Compound & Space group & Case & Theory & Remark & Result & experimental value \\
\hline
tetragonal gallium arsenide (GaAs) & P4$_2$/mnm & +3.6% biaxial (001) strain at constant perpendicular cell length & Tersoff (force field) & - & energy relative to the unstrained cell 22.53 meV/atom; mean in-plane stress, positive in tension 3.951 GPa & - \\
monoclinic InAlB$_2$N$_4$ & Pm & -2.25% uniaxial strain parallel to [001] & LDA & - & computed band gap 2.4 eV & - \\
rock-salt lead selenide & Fm-3m & at a pressure of 2 GPa & GFN1-xTB (tight binding) & - & volume 25 Å³/atom & PbSe (Fm-3m) at ambient pressure: volume = 28.45 Å³/atom (120 K, diffraction) \\
Sc2WN4 & Fddd & - & PBEsol & doubtful & static permittivity 34 & - \\
Mg2Cd2SeS3 & P1 & - & r2SCAN & - & energy of formation -1.1 eV/atom & - \\
rhombohedral InGa$_3$N$_4$ & R3m & - & PBEsol & - & lowest optical phonon at the zone centre (negative if imaginary) 73.90 cm⁻¹; mean lattice thermal conductivity at 300 K 71.73 W/(m K); lattice thermal conductivity across the c axis at 300 K 86.99 W/(m K); mean lattice thermal conductivity at 300 K with a single isotope of each element 81.21 W/(m K) & In0.25Ga0.75N (alloy, P63mc): thermal conductivity = 2.8 W/(m K) (film, 608 nm, 295 K, time-domain thermoreflectance) \\
orthorhombic Li$_2$BeS$_2$ & Ibam & - & PBEsol & - & elastic Debye temperature 483.2 K & - \\
orthorhombic ZnZr$_3$ & Pmm2 & - & MS1 & - & mean Fermi velocity 2.212 10⁵ m/s & - \\
monoclinic zinc selenide (ZnSe) & Cm & - & PET-MAD-S 1.6 (machine-learned potential) & - & volume 23 Å³/atom & ZnSe (F-43m): volume = 22.55 Å³/atom (diffraction) \\
tetragonal LaHfGe & P4/nmm & - & PET-OMat-S (machine-learned potential) & - & energy of formation -0.6 eV/atom & - \\
tetragonal ScHfSb & P4/nmm & - & r2SCAN & - & phonon-limited resistivity at 300 K 44 μΩ cm & - \\
monoclinic Mg$_4$SnZnO$_6$ & C2/m & - & PBEsol & without LO-TO splitting & top optical phonon 583 cm-1 & - \\
rhombohedral In$_4$Ga$_3$P$_3$As$_4$ & R3m & - & HSE06 & - & computed smallest direct gap 0.659 eV & - \\
BaSrCa2O2S2 & P3m1 & - & MACE-MPA-0 (machine-learned potential) & - & lowest optical phonon at the zone centre (negative if imaginary) 49.99 cm⁻¹ & - \\
Ga3B4P7 & I-4m2 & -1% biaxial strain in the (100) plane & r2SCAN+D4 & - & energy relative to the unstrained cell 2.967 meV/atom; mean in-plane stress, positive in tension -3.236 GPa & - \\
tetragonal KTlS$_2$ & I4/mcm & - & PET-OMAD-S (machine-learned potential) & - & volume 25 Å³/atom & - \\
tetragonal SrLa$_3$Zn$_2$ & P4/mmm & - & r2SCAN & - & density 5.316 g/cm³; mean distance to the nearest neighbour 3.313 Å; lattice constant a 3.852 Å; lattice constant c 13.37 Å; mean distance from the La site to its first shell of neighbours 3.362 Å & - \\
orthorhombic HfWPt$_4$ & Pmmm & - & PBEsol & without LO-TO splitting & top optical phonon 182 cm-1 & - \\
α-Bi2SeO5 & Aem2 & +1.6% uniaxial strain along [001], other dimensions held & HSE06+D3(BJ) & - & computed smallest direct gap 4.200 eV & - \\
hexagonal SrHOI & P6$_3$mc & at a pressure of 1.5 GPa & r2SCAN & - & change in volume -4.016 % & - \\
orthorhombic HfGa$_2$ & Cmcm & - & PBEsol & - & density of states within about 0.2 eV of the Fermi level 0.528 states/eV per atom & - \\
monoclinic Ca$_2$ZnCd$_3$Ga$_2$Al$_2$ & C2 & - & N12 & - & volume 21 Å³/atom & - \\
tetragonal Cs$_2$Na$_2$Mg$_4$As$_3$P & I4mm & at a pressure of 8 GPa & PBEsol & - & computed band gap 1.0 eV & - \\
monoclinic Y$_4$PSbBi$_2$ & P2/m & - & PBEsol & - & energy of formation -1.2 eV/atom & - \\